{"compound": "ErPO4", "space_group": "No. 141", "system": "evaluated at temperature T = 300 K", "method": "DFT-r2SCAN", "κ_lat (a axis) [W/m-K]": 14, "κL along b [W/m-K]": 14, "lattice thermal conductivity along the c axis [W/m-K]": 19, "experiment": "thermal conductivity = 12.01 W/(m K) (polycrystal, 98% dense, 293 K, from thermal diffusivity and specific heat)"}
{"compound": "ordered W0.75Mo0.25TeSe", "space_group": "No. 156", "method": "r2SCAN+rVV10", "remark": "without LO-TO splitting", "highest optical phonon frequency at Γ [1/cm]": 298}